First-principles data

Compound & Symmetry & Case & measured & Functional & Remark & Result \\
\hline
WOCl4 & I4 & - & - & HSE06+D3 & D3 may have made this false; the highest of several in any direction & long-wavelength LO phonon frequency ω_LO 961 cm^-1 \\
rhombohedral B4C & - & - & - & PBE+D3 & - & elastic modulus C33 531 GPa; elastic modulus C44 145 GPa; elastic modulus C66 194 GPa \\
chalcopyrite CuAlS2 & - & - & - & optB88-vdW & - & shear modulus (isotropic average) 34.8 GPa; polycrystalline elastic modulus E 91.3 GPa; ν (polycrystalline) 0.314; elastic modulus C11 109 GPa; elastic modulus C12 65.2 GPa; elastic modulus C13 68.5 GPa \\
cubic Laves phase YIr2 & - & - & a = 7.518 Å (C15) & r2SCAN & - & length of lattice vector a 7.539 Å \\
ErCl3 & C2/m & - & formation enthalpy -998.7 kJ/mol, or -2.588 eV/atom (298 K) & optB88-vdW & - & E_form -2.55 eV/atom \\
triclinic TlSbS2 & - & lattice parameters and atomic positions from r2SCAN+rVV10 & smallest direct gap 1.69 eV (300 K, reflectivity) & an optimally tuned hybrid with spin-orbit coupling & - & calculated smallest direct gap 1.90 eV \\
alpha-La & - & - & - & PBE & - & magnetization M 0.00 μB/atom \\
HoMnO3 & P63cm & - & ordered moment 3.5 μB (hexagonal, for Mn, 4.2 K) & vdW-DF2 & 4f moments left out & spin moment per Mn atom 3.08 μ_B \\
Y5Pb3 & P63/mcm & - & - & rVV10 & - & average volume per atom 29.9 Å3/atom \\
BN & F-43m & - & bulk modulus 400 GPa (zinc blende, 300 K) & optB88-vdW & - & bulk elastic modulus 372 GPa \\
tolbachite (CuCl2) & C2/m & - & ordered moment 0.5 μB (monoclinic layered, for Cu, 2 K, neutron powder diffraction) & vdW-DF2 & - & spin moment per Cu atom 0.47 μ_B \\
orthorhombic Ni4B3 & - & - & a = 11.954, b = 2.982, c = 6.568 Å (diffraction, on the paper's own axes) & r2SCAN & - & length of lattice vector a 11.851 Å; lattice constant b 2.984 Å; c-axis lattice parameter 6.519 Å \\
D023 HfAl3 & I4/mmm & - & formation enthalpy -148 kJ/mol (give or take 0.021, at 300 K, by direct drop calorimetry) & MS2 & - & E_form -0.41 eV/atom \\
AlTi4N3 & P63/mmc & - & shear modulus 127 GPa, Young's modulus 310 GPa (polycrystal, less than 1 vol% TiN), Poisson's ratio 0.22 & PBE0 & - & shear modulus (isotropic average) 164 GPa; polycrystalline elastic modulus E 396 GPa; ν (polycrystalline) 0.208; elastic modulus C11 448 GPa; elastic modulus C12 128 GPa; elastic modulus C13 119 GPa \\
KEuPSe4 & P21/m & - & - & PBEsol & in its own antiferromagnetic order & magnetization M 0.00 μB/atom \\
Ni2P & P-62m & - & volume 11.17 Å³/atom (diffraction) & vdW-DF2 & - & average volume per atom 12.3 Å3/atom \\
LiFePO4 & Pnma & - & ordered moment 4.09 μB (olivine, orthorhombic, for Fe, quoted from earlier work) & r2SCAN+rVV10 & - & spin moment per Fe atom 3.38 μ_B \\
Cr2GaC & P63/mmc & - & bulk modulus 188 GPa (powder, synchrotron XRD in a diamond anvil cell to 50 GPa) & revPBE+D3 & - & bulk elastic modulus 190 GPa \\
pyrite-type NiS2 & Pa-3 & - & - & HSE06 & - & calculated smallest direct gap 2.53 eV \\
triclinic CuWO4 & P-1 & - & bulk modulus 139 GPa (triclinic cuproscheelite, high-pressure powder x-ray diffraction) & rev-vdW-DF2, Reuss's bound, as under hydrostatic pressure & - & bulk elastic modulus 76 GPa \\
Li(H2SeO3)(HSeO3) & Pc & - & - & r2SCAN & - & energy required to separate the solid into free neutral atoms 3.66 eV/atom \\
CsCdInTe3 & C2/c & - & volume 39.58 Å³/atom (293 K, diffraction) & HSE06+D3 & it relaxed far from the starting structure & average volume per atom 38.0 Å3/atom \\
BiCuOSe & P4/nmm & - & - & revPBE+D3 & - & average volume per atom 16.7 Å3/atom \\
Mn2ZnAs2 & P-3m1 & - & a = 4.099, c = 6.572 Å (diffraction) & vdW-DF-cx & - & length of lattice vector a 3.879 Å; c-axis lattice parameter 6.574 Å \\
CdI2-type TiCl2 & - & - & - & LAK & it relaxed far from the starting structure; in its own antiferromagnetic order & magnetization M 0.00 μB/atom \\
cubic BaTiO3 & Pm-3m & - & bulk modulus 200 GPa (cubic perovskite) & PBE+D3 & - & bulk elastic modulus 171 GPa \\
CaTi2O4-type MgCr2O4 & - & - & - & PBE0 & - & shear modulus (isotropic average) 106 GPa; polycrystalline elastic modulus E 271 GPa; ν (polycrystalline) 0.280; elastic modulus C11 416 GPa; elastic modulus C12 116 GPa; elastic modulus C13 73.6 GPa \\
tetragonal CeC2 & I4/mmm & - & volume 16.21 Å³/atom (diffraction) & PBE & - & average volume per atom 15.0 Å3/atom \\
KAsSe2 & Cc & - & KAsSe2 (P1): volume 30.79 Å³/atom (diffraction) & LAK & - & average volume per atom 32.2 Å3/atom \\
orthorhombic GdFeO3 & - & - & formation enthalpy -1360 kJ/mol, or -2.82 eV/atom (298.15 K, solid-state electrochemical cells and DSC) & BEEF-vdW & - & E_form -2.44 eV/atom \\
NaI & Fm-3m & - & longitudinal speed of sound 2.731 km/s (NaCl structure, polycrystal, derived from elastic constants and density, VRH average), transverse speed of sound 1.518 km/s (NaCl structure, polycrystal, derived from elastic constants and density, VRH average), Debye temperature 164 K (rocksalt, calorimetric, low-temperature limit) & RPBE & - & sound velocity, longitudinal 2.57 km/s; transverse sound speed c_T 1.46 km/s; Debye temperature T_D 144 K \\
rocksalt EuS & - & - & volume 26.58 Å³/atom (diffraction) & r2SCAN0 & - & average volume per atom 26.7 Å3/atom \\